Simulation summary

DFT (r2SCAN) gives SrZrO3 (space group R-3) a G of 52.2 GPa, an E-modulus of 137 GPa, a lateral contraction ratio ν of 0.32, a mass density of 5.03 g cm⁻³, a K of 120 GPa and a universal anisotropy of 0.71. Experiment gives SrZrO3 (Pnma) a Poisson's ratio of 0.25 and a bulk modulus of 157 GPa (powder, quoted from McKnight et al. and Knight and Bull). Experiment gives SrZrO3 (orthorhombic-I perovskite, Pnma) a density of 5.46 g/cm³ (298 K, theoretical density). Experiment gives SrZrO3 (perovskite, Pnma) a Young's modulus of 169.5 GPa (ceramic, pressureless sintered, nanoindentation).
hybrid DFT (HSE06) gives W2N3 (space group Cm) a calculated energy band gap of 0.00 eV.